According to LDA (VWN), an atomically thin sheet of 1T-niobium disulphide (1 monolayer) has an electronic DOS in a window of about ±0.2 eV centered on the Fermi energy of 0.606 states/eV per atom.

According to DFT (PBEsol), a neutral Sb-on-Ga antisite in GaAlSb2 (P3m1) (36-atom cell, from the pure elements) (remark: doubtful) has a ΔEf of 1.44 eV.

At the HSE06@PBE level, a neutral gallium vacancy (V_Ga) (site 3 of 3) in a sheet of AlGa₅Se₆ (supercell of 36 atoms) shows an ionization energy of 6.08 eV.

According to PET-MAD-S 1.6+D3(BJ) (machine-learned potential), AlB₃N₂P₂ (P2₁/m) has a bulk elastic modulus of 52 GPa.

According to DFT (PBEsol), neutral antisite phosphorus on the aluminum sublattice (P_Al) (next to 1 As and 3 P) in Al₃PAs₂ (P3m1) (+1.2% biaxial strain in the (0001) plane (cubic {111}), 24-atom supercell) has a mean radial shift ⟨Δr⟩ of the defect's first neighbours (negative if inward) of -0.006 Å and a largest host-atom relaxation distance of 0.084 Å.

According to DFT (PBE), a (001) thin film of chromium metal (Cr) (ca. 10 Å thick, outermost chromium exchanged for iron) (remark: doubtful) has a magnetization M of 0.60 μB per atom.

At the DFT-LDA level, the (110) surface of TiNiSi (F-43m) (5.9 Å film) shows a work function Φ of 4.28 eV.

According to DFT (PBE), a neutral lithium vacancy (V_Li) (site 2 of 2) in Li₂InAlS₄ (I4̄) (supercell of 32 atoms) has a total spin moment ms of the cell of 1 Bohr magnetons and a largest atomic spin magnetic moment of 0.223 Bohr magnetons.

According to PW91, a neutral B vacancy in CsBC7 (Amm2) (36-atom cell, from the pure elements) (remark: doubtful: it includes the strain energy of another functional's geometry) has a ΔEf of 6.53 eV.

According to DFT (PBE), a neutral phosphorus vacancy (V_P) (site 2 of 2) in Ti₂P (P6̄2m) (supercell of 27 atoms) has a mean radial shift ⟨Δr⟩ of the defect's first neighbours (negative if inward) of -0.091 Å and a largest host-atom relaxation distance of 0.226 Å.

According to DFT (PBEsol), a neutral nitrogen vacancy (V_N) in Hf₄C₃N (Pm3̄m) (vs. pure elements, 32 atoms/cell) has a ΔEf of 4.15 eV.

At the DFT (PBE) level, KZn2Ga2 (P4/nmm) shows a formation enthalpy of -0.04 eV per atom.

According to DFT (PBE), RuCoAl₂ (Fm3̄m) (remark: doubtful) has an electronic DOS in a window of about ±0.4 eV centered on the Fermi energy of 0.497 states/eV per atom.

At the DFT (PBE) level, a Fe₃NiB₂(110) slab (Fmm2) (7.0 Å thick) (remark: doubtful: it includes the strain energy of another functional's geometry) shows a surface energy σ of 2.55 J/m2.

According to r2SCAN meta-GGA, a B1 barium monoxide(001) slab (8.4 Å thick) has an average nearest-neighbor distance of 2.712 Å, a slab thickness d between the centres of the outermost atoms of 5.515 Å and a minimum distance between any two atoms of 2.667 Å.

At the PET-OMat-S (machine-learned potential) level, tellurium substituting for selenium (Te_Se) in Rb₅CuSe₃ (P31m) (1/9 substitution) shows a substitutional energy of 0.18 eV.

According to DFT (PBE), the (100) surface of MoRuN2 (Pnnm) (4.9 Å film) has an electronic DOS in a window of about ±0.2 eV centered on the Fermi energy of 0.719 states/eV per atom.

According to DFT (PBE), TiSe₂O₆ (P2₁/c) (remark: doubtful: it includes the strain energy of another functional's geometry) has a formation enthalpy of -1.48 eV per atom.

At the DFT (PBEsol) level, a RuPt(112̄0) slab (P6̄m2) (6.8 Å thick) shows a work function Φ of 5.11 eV.

Experimentally, YAlSi (Cmcm) has a volume of 19.57 Å³/atom (diffraction). At the DFT (PBEsol) level, YAlSi (Cmcm) shows a cell volume per atom of 19.2 Å³/atom.

According to r2SCAN+rVV10, a sheet of 2H-TaS2 (P63/mmc) (1 layer) (remark: doubtful: it includes the strain energy of another functional's geometry) has a formation enthalpy of -1.19 eV per atom.

According to DFT (PBEsol), a (100) film of AgCu2Sn (about 9 Å thick (on the ordered crystal's own axes), with Ta for the outermost Sn) has a work function Φ of 4.76 eV.

At the DFT-LDA level, a ZnSb₂(001) slab (Pa3̄) (6.6 Å thick) shows a surface energy σ of 0.41 J/m2.

According to DFT (PBEsol), the (111) surface of LaB6 (Pm-3m) (7.2 Å film) has a surface energy σ of 1.83 J/m2.

According to DFT-LDA, MoSeTe (P6₃mc) has a calculated E_gap of 0.63 eV.

According to SCAN, neutral interstitial nitrogen (Nᵢ) in β-silicon nitride (silicon-rich, 28 atoms/cell) (remark: doubtful: it includes the strain energy of another functional's geometry) has a ΔEf of 7.72 eV.

According to revPBE+D3, a SrCaPBr(110) slab (P4/mmm) (6.1 Å thick) has a conduction band minimum below the vacuum level of 2.36 eV.

According to MACE-MPA-0 (machine-learned potential), TiGe₃N₄O₂ (P1) has a Voigt–Reuss–Hill shear modulus of 37.92 GPa, an E_Hill of 90.24 GPa, a maximum zone-centre vibrational frequency of the computational cell of 730.5 1/cm, an alloy formation enthalpy from the Cmc21 parent compounds Ti₂N₂O and Ge₂N₂O of 40.03 meV per atom, a νH of 0.190 and a polycrystalline P-wave velocity of 4.981 km s⁻¹.

According to PBE+D3(BJ), Si₂CGe (Cm) has an electronic DOS in a window of about ±0.4 eV centered on the Fermi energy of 0.124 states/eV per atom.

According to DFT (PBE), HfTa₂O₆ (P3̄m1) has an a of 3.621 Å, a c of 8.338 Å, a crystal density of 11.16 g cm⁻³, an average nearest-neighbor distance of 2.148 Å and a minimum distance between any two atoms of 2.135 Å.

At the PET-OMat-S (machine-learned potential) level, Sc₄Au₄SnGe₃ (P4̄3m) shows a bulk elastic modulus of 91 GPa.

According to DFT (PBE), Si₄CSn₃ (Pmm2) has a calculated E_gap of 0.00 eV.